Simulation summary

Task: estimate the PBE+D3(BJ) result for a substitutional P impurity at the Se site in 1T-TiSe₂ (12.5% P-doped).
Answer: average DOS within approximately ±0.4 eV of the Fermi level 0.315 states/eV per atom

Task: estimate the PBE result for a (112̄0)-oriented TiSi₃C₄ surface [P3m1] (film thickness 4.7 Å).
Answer: specific surface energy 2.35 J/m^2

Task: estimate the PBEsol result for CsRbPdBr₅Cl [Imm2].
Answer: formation energy per atom -1.18 eV atom⁻¹

Task: estimate the PBEsol result for N substituting for O in α-quartz GeO2 [P3121] (16.7% N) (remark: doubtful).
Answer: largest local spin magnetic moment μ_spin 0.310 μB

Task: estimate the r2SCAN result for fcc Sc.
Answer: Poisson's ratio (Voigt–Reuss–Hill average) 0.344, polycrystalline longitudinal sound velocity 5.018 km s⁻¹, transverse wave speed c_T in a polycrystalline solid 2.450 km s⁻¹ and Debye temperature from elastic constants 279.6 K
In the lab, Sc (P63/mmc) shows a longitudinal speed of sound of 5.57 km/s, a transverse speed of sound of 3.07 km/s and a Debye temperature of 359 K. In the lab, Sc (α, P63/mmc) shows a Poisson's ratio of 0.279.

Task: estimate the LDA result for a neutral Pd vacancy in PdTe₂ [Pa3̄] (tellurium-rich, 24 atoms/cell) (remark: doubtful: it includes the strain energy of another functional's geometry).
Answer: E_form 0.50 eV

Task: estimate the BLYP result for a (100)-oriented Ga₃As₂Sb surface [I4̄m2] (film thickness 6.3 Å).
Answer: computed minimum vertical band gap 0.475 eV

Q: What does r2SCAN+rVV10 give for a substitutional Te impurity at the S site in TaWSSe₃ [P3m1] (1 out of 4) (remark: doubtful: it includes the strain energy of another functional's geometry)?
A: The substitution energy is 1.47 eV.

Q: What does PBE+rVV10L give for CsCl-type CsI?
A: The computed E_g is 3.56 eV.
Experiment gives it a band gap of 6.4 eV (host lattice of activated phosphor).

Q: What does HSE06@PBE give for Sb2S3 [R-3m]?
A: The computed minimum vertical band gap is 0.558 eV.
In the lab, Sb2S3 (Pnma) shows a smallest direct gap of 1.72 eV (single crystal, direct, optical absorption).

Q: What does PBEsol+D3 give for a neutral N vacancy (site 4 of 4) in MgZnSi2N4 [Pc] (32-atom cell)?
A: The total magnetization of the cell is 1 μB and the largest local spin magnetic moment μ_spin is 0.160 μB.

Q: What does HSE06+D3(BJ) give for a (112̄0)-oriented Be₂BiI surface [P3m1] (film thickness 10.3 Å) (remark: doubtful: the cells may differ in a second way, such as a distortion that only some of them made, so their differences needn't come from the stated change)?
A: The valence band maximum below the vacuum level is 4.95 eV.

Task: estimate the PBE result for Y2Sc4InGaN8 [Fmm2] (remark: doubtful: it includes the strain energy of another functional's geometry).
Answer: mixing enthalpy with respect to Pmm2 YSc₂InN₄ and Pmm2 YSc₂GaN₄ -3.099 meV atom⁻¹

Q: What does PBEsol give for a substitutional N impurity at the O site in tetragonal ZrO₂ (1 out of 16)?
A: The computed largest E_g near the Fermi energy is 2.680 eV and the computed HOMO-LUMO gap is 0.168 eV.
Experimentally, undoped ZrO2 (tetragonal, P42/nmc) has a band gap of 5.8 eV.

Task: estimate the PBE result for Pd₅PtGe₃ [Amm2].
Answer: average DOS within approximately ±0.4 eV of the Fermi level 0.251 states/eV per atom and mixing enthalpy with respect to P6̄2m Pd₂Ge and P6̄2m Pt₂Ge -2.304 meV atom⁻¹

Task: estimate the PET-OMat-S (machine-learned potential) result for a (112̄0)-oriented ordered In₀.₆Al₀.₄P surface [R3m] (film thickness 4.0 Å).
Answer: specific surface energy 0.52 J/m^2

Q: What does PBE give for the (100) surface of FeCoB2 [Pmn21] (4.5 Å film)?
A: The ⟨d_NN⟩ is 1.939 Å, the separation of the film's two opposite outermost atomic planes is 2.927 Å and the min. internuclear distance is 1.797 Å.

Task: estimate the PBEsol result for ordered In₀.₂₅Ga₀.₅Al₀.₂₅P [Amm2].
Answer: average volume per atom 21.4 Å^3/atom

Q: What does rVV10 give for ThTe2I2 [C2/m]?
A: The average volume per atom is 40.3 Å^3/atom.
In experiments on ThTe2I2 (C2/m), the volume is 39.44 Å³/atom (diffraction).

Task: estimate the r2SCAN result for Ni at a substitutional site in bcc W (1 out of 32).
Answer: average DOS within approximately ±0.4 eV of the Fermi level 0.484 states/eV per atom

Q: What does PW91 give for a (010)-oriented E-phase TiNiSi surface (film thickness 5.5 Å) (remark: doubtful: it includes the strain energy of another functional's geometry)?
A: The specific surface energy is 2.64 J/m^2.

Task: estimate the PBEsol result for ordered CdAs₀.₅P₁.₅ [C2].
Answer: average volume per atom 22.4 Å^3/atom

Task: estimate the PBEsol result for a substitutional Pb impurity at the Mg site in MgGa₃ [P6₃/mmc] (1 out of 6).
Answer: average DOS within approximately ±0.4 eV of the Fermi level 0.434 states/eV per atom

Q: What does MACE-MPA-0 (machine-learned potential) give for a (101̄0)-oriented Ga₃AlIn₂N₆ surface [P31m] (film thickness 4.9 Å)?
A: The specific surface energy is 1.50 J/m^2.

Task: estimate the HSE06@PBE result for a (101)-oriented Cs₂SnBr₂I₄ surface [I4/mmm] (film thickness 13.6 Å).
Answer: computed E_g 1.40 eV
Experiment gives Cs2SnBr2I4 (alloy, Fm-3m) a band gap of 1.4 eV (film, from diffuse reflectance spectra).

Task: estimate the LDA result for a (112̄0)-oriented NaCrS₂ surface [P3̄m1] (film thickness 3.5 Å).
Answer: work function 4.71 eV

Q: What does PW91 give for a neutral Cu vacancy in fluorite-type Al₂Cu [Fm3̄m] (supercell of 48 atoms)?
A: The average DOS within approximately ±0.4 eV of the Fermi level is 0.302 states/eV per atom.

Task: estimate the SevenNet-l3i5 (machine-learned potential) result for a substitutional P impurity at the Se site (next to 3 Sb) in BiSb₃Se₃Te₃ [Cm] (1 out of 9) (remark: doubtful: it includes the strain energy of another functional's geometry).
Answer: substitution energy 0.99 eV

Task: estimate the LDA result for a (101̄0)-oriented B4 MgSe surface (film thickness 14.6 Å) (remark: doubtful: it includes the strain energy of another functional's geometry).
Answer: specific surface energy 0.57 J/m^2

Q: What does PBEsol give for a neutral Nb vacancy in sulvanite-type Cu₃NbS₄ (32-atom cell, chemical potentials of the pure elements)?
A: The E_form is 5.94 eV.

Task: estimate the vdW-DF-cx result for Si substituting for Ga (next to 2 Ga and 10 Pt) in Pt5Ga3 [Cmmm] (1 in 12).
Answer: average DOS within approximately ±0.4 eV of the Fermi level 0.316 states/eV per atom

Task: estimate the r2SCAN result for a substitutional W impurity at the Nb site in TaNb₂N₃ [P6̄m2] (1 out of 8) (remark: doubtful: the average over energy may be far from the value at the Fermi level itself, and can even change the other way).
Answer: average DOS within approximately ±0.4 eV of the Fermi level 0.088 states/eV per atom